Within r2SCAN meta-GGA, KNaZnO2 (space group C2/c) is found to have an average volume per atom of 14.9 Å³ per atom. When KNaZnO2 (P21/c) is measured, the volume is 15.13 Å³/atom (diffraction).
Eu2CN2Cl2 (space group C2/m) was studied in PET-OMat-S (machine-learned potential), where its average volume per atom equals 20.9 Å³ per atom. Experiment gives Eu2CN2Cl2 (C2/m) a volume of 20.79 Å³/atom (diffraction).
RhSbS3 (space group P21/m) was studied in r2SCAN+D3(BJ)+SOC, where its average volume per atom equals 20.5 Å³ per atom.
Within AM05, Sr3TaNbO8 (space group R3m) is found to have an average volume per atom of 15.5 Å³ per atom.
Y3MnAl3Ge2 (space group P-62m) was studied in DFT-LDA, where its average volume per atom equals 18.5 Å³ per atom.
M-yttrium orthotantalate was studied in vdW-DF-cx, where its average volume per atom equals 12.2 Å³ per atom. Experimentally, YTaO4 (P2/c) has a volume of 12.25 Å³/atom (diffraction).
Ti2NbAl3 (space group Cmmm) was studied in r2SCAN meta-GGA, where its average volume per atom equals 16.2 Å³ per atom.
FeRuAg2O8 (space group I-4) was studied in MACE-MPA-0 (machine-learned potential), where its average volume per atom equals 12.0 Å³ per atom.
Within PET-OMat-S (machine-learned potential), VRh (space group P2/m) is found to have an average volume per atom of 13.7 Å³ per atom. In experiments on VRh (P4/mmm), the volume is 13.58 Å³/atom (diffraction).
ThCd2 (space group P6/mmm) was studied in r2SCAN meta-GGA, where its average volume per atom equals 25.4 Å³ per atom.
PtCu2Ni4 (space group P-1) was studied in r2SCAN meta-GGA, where its average volume per atom equals 11.6 Å³ per atom.
Within r2SCAN+rVV10, BaSr3Rh4Co4Sn8 (space group I4mm) is found to have an average volume per atom of 21.1 Å³ per atom.
Within HSE06+D3, Sc2CF2 (space group P-3m1) is found to have an average volume per atom of 12.6 Å³ per atom.
Rb4SiO4 (space group P-1) was studied in DFT (PBEsol), where its average volume per atom equals 19.8 Å³ per atom.
TaCoAl2 (space group P4/mmm) was studied in r2SCAN meta-GGA, where its average volume per atom equals 13.8 Å³ per atom.
Within r2SCAN meta-GGA, Sc3ZnN (space group Cmcm) is found to have an average volume per atom of 17.0 Å³ per atom.
Within DFT (PBEsol), Y2PdAuAl4 (space group Amm2) is found to have an average volume per atom of 18.7 Å³ per atom.
Sc2TiB6 (space group P6/mmm) was studied in r2SCAN+D3(BJ)-ATM, where its average volume per atom equals 9.4 Å³ per atom.
Within r2SCAN meta-GGA, MgCdO2 (space group Pmmn) is found to have an average volume per atom of 11.3 Å³ per atom.
Within DFT (PBEsol), CmAs (space group Fm-3m) is found to have an average volume per atom of 24.6 Å³ per atom.
Cd4HgS2Se3 (space group R3m) was studied in r2SCAN meta-GGA, where its average volume per atom equals 27.6 Å³ per atom.
Zr5ZnPb3 (space group P63/mcm) was studied in r2SCAN meta-GGA, where its average volume per atom equals 22.1 Å³ per atom.
HfZrSe3 (space group R-3) was studied in PET-MAD-S 1.6 (machine-learned potential), where its average volume per atom equals 23.6 Å³ per atom.
Within optPBE-vdW, AgAlTeSe (space group I212121) is found to have an average volume per atom of 28.5 Å³ per atom.